DFT results

Within DFT-r2SCAN, double perovskite Ba2O6SbY is found to have an atomic volume of 15.0 Å³ per atom.
Mg4SeTe3 in #25 was studied in r2SCAN+rVV10, where its atomic volume equals 31.4 Å³ per atom.
Within DFT-r2SCAN, Al12O24ReSe2Sr7 in #8 is found to have an atomic volume of 17.4 Å³ per atom.
Within r2SCANh, As12Ge7Mg8P4Pb in #1 is found to have an atomic volume of 24.3 Å³ per atom.
RaSe3Ta in #194 was studied in r2SCAN+rVV10, where its atomic volume equals 27.0 Å³ per atom.
Cr7Cs24O28W in #1 was studied in DFT-HSE06, where its atomic volume equals 24.0 Å³ per atom.
Within r2SCAN+rVV10, Pd8IrSe15 in P1 is found to have an atomic volume of 19.7 Å³ per atom.
NaIn7Nb8F48 in R-3 was studied in DFT-r2SCAN, where its atomic volume equals 19.0 Å³ per atom.
KPdSn3 in #107 was studied in DFT-r2SCAN, where its atomic volume equals 27.0 Å³ per atom.
Ta11RuSi24 in C2 was studied in DFT-PBEsol, where its atomic volume equals 14.2 Å³ per atom.
Cu2S in P43212 was studied in DFT-r2SCAN, where its atomic volume equals 14.6 Å³ per atom. Measurements on it find a volume of 15.02 Å³/atom (diffraction).
Within optB88-vdW, Cu3Sn in #59 is found to have an atomic volume of 14.7 Å³ per atom. When Cu3Sn (Pmmn) is measured, the volume is 14.05 Å³/atom (diffraction).
Within r2SCANh, Au8RhS16Sc7 in #166 is found to have an atomic volume of 22.1 Å³ per atom.
In3Ir2Sc3 in #189 was studied in r2SCAN+rVV10, where its atomic volume equals 19.5 Å³ per atom.
C2Mo2V in #166 was studied in DFT-r2SCAN, where its atomic volume equals 11.0 Å³ per atom.
KLaSe2 in R-3m was studied in DFT-r2SCAN, where its atomic volume equals 32.4 Å³ per atom.
AsAu5Pd6 in #71 was studied in DFT-r2SCAN, where its atomic volume equals 16.1 Å³ per atom.
Within DFT-HSE06, clinopyroxene CaZnGe2O6 in C2/c is found to have an atomic volume of 12.1 Å³ per atom. In the lab, CaZnGe2O6 (C2/c) shows a volume of 12.01 Å³/atom (298 K, diffraction).
Within r2SCAN+rVV10, Br4Rb2Sr in #55 is found to have an atomic volume of 38.4 Å³ per atom.
Ca7Ge16O40Zn in #8 was studied in r2SCANh, where its atomic volume equals 10.7 Å³ per atom.
Within DFT-r2SCAN, BaInSn in #194 is found to have an atomic volume of 35.1 Å³ per atom.
Within r2SCAN+rVV10, carbon ditelluride in #122 (non-spin-polarized) is found to have an atomic volume of 24.5 Å³ per atom.
BBaPd4 in #62 was studied in DFT-r2SCAN, where its atomic volume equals 17.4 Å³ per atom.
S28Sn5Y12 in #1 was studied in r2SCAN+rVV10, where its atomic volume equals 22.2 Å³ per atom.
CReV2 in #63 was studied in DFT-r2SCAN, where its atomic volume equals 11.6 Å³ per atom.
Within r2SCAN+rVV10, La5CS4 in I4/m is found to have an atomic volume of 24.6 Å³ per atom.
Within DFT-r2SCAN, GaO2Sb in #194 is found to have an atomic volume of 13.6 Å³ per atom.
BCr3O6 in #62 was studied in DFT-r2SCAN, where its atomic volume equals 9.2 Å³ per atom. As measured, BCr3O6 (Pnma) has a volume of 9.14 Å³/atom (diffraction).
Within DFT-r2SCAN, AsRh34S30 in #123 (non-spin-polarized) is found to have an atomic volume of 15.3 Å³ per atom.
Within r2SCAN+rVV10, Mg6YZr in #123 is found to have an atomic volume of 23.5 Å³ per atom.
Within DFT-r2SCAN, FeNi5Al2 in Pbam is found to have an atomic volume of 11.2 Å³ per atom.
Mg16FeCo15Ge16 in I-42m was studied in DFT-r2SCAN, where its atomic volume equals 15.3 Å³ per atom.